First-principles data

monoclinic Ga2Al2PAs3 (space group No. 8), +2% strain applied along the [100] axis
functional: PBE+D4
cell volume per atom: 22.5 Å³/atom

wurtzite gallium(III) phosphide (space group No. 186), (0001) plane strained biaxially by -0.5%
functional: AM05
effective mass of electrons: 0.18 m₀
experiment: unstrained GaP (F-43m): electron mass 0.35 m_e (298 K)

1T-platinum(IV) selenide (space group No. 164), (0001) plane strained biaxially by +1.2%
functional: vdW-DF-C09
calculated band gap: 0.00 eV
experiment: PtSe2 (1T, P-3m1): band gap 0.62 eV (film, bilayer, scanning tunneling spectroscopy)

tetragonal MgLa2O4 (space group No. 139)
functional: DFT (PBEsol)
cell volume per atom: 13.3 Å³/atom

trigonal Ta3Co2NiSi3 (space group No. 156)
functional: DFT-LDA
cell volume per atom: 14.4 Å³/atom

trigonal ordered Si0.125Ge0.875 (space group No. 156)
functional: DFT (PBE)
formation enthalpy: 0.02 eV/atom

In4BP5 (space group Cm), +1% biaxial strain in the (001) plane
functional: DFT (PBE)
remark: doubtful: the gap is so narrow that the bands may be inverted
hole conductivity effective mass (directional harmonic mean): 0.118 m₀

trigonal InAlPAs (space group No. 156), (0001) plane strained biaxially by -0.5%
functional: DFT (PBEsol)
E_strained − E_unstrained: 0.583 meV/atom
mean in-plane normal stress in the tension-positive convention: -0.759 GPa

GeSi5C5Sn (space group P3m1), +2.4% biaxial strain in the (0001) plane, other dimensions held
functional: rev-vdW-DF2
mean nearest-neighbour distance: 1.993 angstrom
shortest Ge–neighbor distance in the first coordination shell: 2.504 angstrom
first-shell Ge bond distance (max.): 2.504 angstrom

Ge2SbAlTe5 (space group P3m1), P3m1 order with 30% unlike pairs
functional: rev-vdW-DF2
average DOS within approximately ±0.4 eV of the Fermi level: 0.179 states/eV per atom
energy per atom referenced to the P3m1-ordered phase with 20% unlike pairs: 5.902 meV/atom

GeO2 (space group Pccn), +3% biaxial strain in the (001) plane
functional: PET-OMAD-S+D3(BJ) (machine-learned potential)
E_strained − E_unstrained: 11.01 meV/atom
mean in-plane normal stress in the tension-positive convention: 3.935 GPa

trigonal Al2Cu (space group No. 164), +1.5% strain applied along the [1-100] axis
functional: EAM (force field)
remark: doubtful: it relaxed to a cell whose proportions differ from the given one's by over 8%
cell volume per atom: 13.9 Å³/atom
experiment: unstrained Al2Cu (I4/mcm): volume 14.96 Å³/atom (diffraction)

orthorhombic SrNbO3 (space group No. 74), at p = 5 GPa
functional: DFT (PBE)
calculated band gap: 0.00 eV

tetragonal hafnium(IV) selenide (space group No. 136)
functional: DFT (PBEsol)
mass per unit volume: 7.374 g/cm^3
mean nearest-neighbour distance: 2.604 angstrom
lattice parameter a: 6.336 angstrom
c-axis lattice parameter: 3.775 angstrom
average nearest-neighbor distance at the 6-coordinate Hf site: 2.631 angstrom
experiment: HfSe2 (P-3m1): density 7.46 g/cm³

cubic BaSnO3 (space group Pm-3m)
functional: DFT-LDA
K0: 166 GPa
experiment: bulk modulus 145.87 GPa (ceramic, 298 K, 95% dense, derived from measured E and G)

cubic LaAlO3 (space group Pm-3m), -2% uniaxial strain along [110]
functional: HSE06@PBE
calculated minimum vertical band gap: 5.113 eV
experiment: unstrained LaAlO3 (perovskite, R-3c): band gap 5.6 eV